{"compound": "Ru-Ag-Ni-Al compound Ru3Ag2NiAl2", "space_group": "P4/mmm", "method": "PET-OMat-S (machine-learned potential)", "volume [Å³ per atom]": 14.5}
{"compound": "Ba-Ir-Au compound Ba2IrAu", "space_group": "R3m", "system": "-2.4% biaxial strain in the (0001) plane", "method": "LDA", "volume [Å³ per atom]": 33.6}
{"compound": "Hf-Ni-Ru-Zn compound HfNi2Ru4Zn", "space_group": "Amm2", "system": "-2.25% biaxial strain in the (001) plane", "method": "PBEsol", "volume [Å³ per atom]": 13.2}
{"compound": "HfTaV2C4 (hafnium tantalum vanadium carbide)", "space_group": "C2/m", "method": "PET-MAD-S 1.6 (machine-learned potential)", "volume [Å³ per atom]": 10.3}
{"compound": "Au-Pt compound Au5Pt", "space_group": "P-62m", "method": "r²SCAN+SOC", "volume [Å³ per atom]": 17.0}
{"compound": "Li2CdSiS2Se2", "space_group": "Cc", "system": "-0.75% biaxial strain in the (001) plane", "method": "CHGNet 0.3.0 (machine-learned potential)", "volume [Å³ per atom]": 23.0}
{"compound": "BaPbRu2O6 (barium lead ruthenium oxide)", "space_group": "P3m1", "method": "SevenNet-0 (machine-learned potential)", "volume [Å³ per atom]": 15.5}
{"compound": "Rb2Hg3Ti2S8", "space_group": "P-1", "method": "PET-MAD-S 1.6 (machine-learned potential)", "volume [Å³ per atom]": 28.1}
{"compound": "Ru7Co", "space_group": "Fm-3m", "method": "r2SCAN", "volume [Å³ per atom]": 13.2}
{"compound": "HfNi4S4 (hafnium nickel sulfide)", "space_group": "I-42m", "method": "HSE06", "volume [Å³ per atom]": 16.4}
{"compound": "CIN", "space_group": "R3m", "method": "LDA", "volume [Å³ per atom]": 22.6}
{"compound": "Sr2IrPtSi2", "space_group": "P-4m2", "method": "mBEEF", "volume [Å³ per atom]": 24.7}
{"compound": "Cu-In compound Cu7In", "space_group": "Fm-3m", "method": "GFN1-xTB (tight binding)", "volume [Å³ per atom]": 14.9}
{"compound": "V-Mn-Co-Pb compound V2Mn3CoPb2", "space_group": "R3m", "method": "MACE-MPA-0 (machine-learned potential)", "volume [Å³ per atom]": 15.1}
{"compound": "BaSnAs (barium tin arsenide)", "space_group": "P2_1/m", "method": "PBEsol", "remark": "doubtful: it relaxed to a cell whose proportions differ from the given one's by over 8%", "volume [Å³ per atom]": 31.5}
{"compound": "Ni-Au-In compound NiAuIn", "space_group": "Imma", "system": "+0.8% uniaxial strain along [010]", "method": "r2SCAN", "volume [Å³ per atom]": 18.4}
{"compound": "wurtzite InAs", "space_group": "P63mc", "lab value": "InAs (F-43m): volume 27.79 Å³/atom (diffraction)", "method": "rMS-RPBEl", "volume [Å³ per atom]": 29.2}
{"compound": "Ca-Pb compound CaPb3", "space_group": "Pm-3m", "system": "-1% biaxial strain in the (001) plane", "lab value": "unstrained CaPb3 (Pm-3m): volume 29.25 Å³/atom (diffraction)", "method": "PET-OMat-S (machine-learned potential)", "volume [Å³ per atom]": 30.5}
{"compound": "As4Ga6InP3", "space_group": "R3m", "system": "+1% biaxial strain in the (0001) plane", "method": "r2SCAN", "volume [Å³ per atom]": 22.8}
{"compound": "β-InSe", "method": "rVV10", "volume [Å³ per atom]": 30.9}
{"compound": "Cd3Mg3S2Te4", "space_group": "P3m1", "method": "r2SCAN", "volume [Å³ per atom]": 30.8}
{"compound": "As5CTa6", "space_group": "Amm2", "method": "PBEsol", "volume [Å³ per atom]": 16.9}
{"compound": "ScHfIn", "space_group": "P4/nmm", "method": "r2SCAN", "volume [Å³ per atom]": 23.6}
{"compound": "Mo-Al compound Mo2Al3", "space_group": "I4/mmm", "system": "at 4.5 GPa", "method": "PBEsol", "volume [Å³ per atom]": 14.7}